tetragonal GaZrSe [P4/nmm] by Boltzmann equation in the hybrid HSE06 => relative weight of the Wigner coherence term in κ_lat at 300 K (BTE with the HSE06 hybrid functional) 3.00 %, average phonon broadening relative to mode frequency at 300 K from the BTE with the HSE06 hybrid functional 1.10 %
CsYCdSe3 [Cmcm], (010) surface by r2SCAN+rVV10 => VBM depth below vacuum 3.17 eV
Heusler ScCu2In [Fm-3m] by r2SCAN+rVV10 => mean interband contribution to Im ε between 800 and 2500 nm 17.9, mean absorption cross section per unit volume of a small sphere in water at wavelengths from 700 to 1350 nm 6.3 μm² per μm³, mean absorption cross section per unit volume of a small sphere in water at wavelengths from 400 to 700 nm 18.0 μm² per μm³
monoclinic HfSnSi4O12 [C2/c] by r2SCAN => volume per atom 12.9 Å^3/atom
HfSiO4 [I41/amd] by r2SCAN, at 300 K with vibrations => mean atomic volume at T = 300 K (r²SCAN, lattice vibrations included) 10.85 Å^3/atom; vs experimental value: volume = 10.73 Å³/atom (diffraction)
cubic Y3CBi [Pm-3m] by r2SCAN => magnetic moment per atom 0.00 μB/atom
Nb2VC2 [R-3m] by r2SCAN => logarithmic moment ω_log of the Eliashberg spectral function at the r2SCAN level 31.6 meV, intrinsic London penetration depth calculated with r²SCAN 48 nm, clean-limit coherence length (r2SCAN) 1218 nm, λ_ep⟨(ħω)²⟩ with the r²SCAN functional 715 meV²
cubic LaIn3 [Pm-3m] by phonons alone in r2SCAN, at 300 K => r2SCAN electron mean free path at 300 K, including any spin-orbit correction 7.4 nm, phonon-limited electrical resistivity at 300 K (r2SCAN, including any spin-orbit correction) 18.19 μΩ-cm